DFT results

* Mg2Cs2Te3 [C2/m]: r2SCAN+rVV10 theoretical electronic band gap 2.2 eV
* SnBeAg2S4 [I-42m]: TASK theoretical electronic band gap 1.3 eV
* dimorphite (tetraarsenic trisulfide) [Pnma]: r2SCAN+D4 theoretical electronic band gap 2.2 eV
* Tl2MnSnTe4 [I-42m]: HSE06 theoretical electronic band gap 0.9 eV
* PdZr2Sb3 [P-4m2]: r2SCAN+rVV10 theoretical electronic band gap 0.0 eV
* Ge5Te6 [R-3]: HSE06 theoretical electronic band gap 0.5 eV
* In2ZnGeP4 [I-42m]: HSE06 theoretical electronic band gap 1.7 eV
* GdSbTe3 [R3m]: HSE06 theoretical electronic band gap 1.1 eV
* monoclinic HfO2 [P21/c]: an optimally tuned hybrid with spin-orbit coupling theoretical electronic band gap 6.4 eV; vs experiment: band gap 5.9 eV
* YScO4 [Cm]: HSE06 theoretical electronic band gap 5.5 eV
* SnGa2MgAs4 [I-42m]: HSEsol theoretical electronic band gap 1.1 eV
* Bi2TeO6 [P21/c]: r2SCANh theoretical electronic band gap 3.1 eV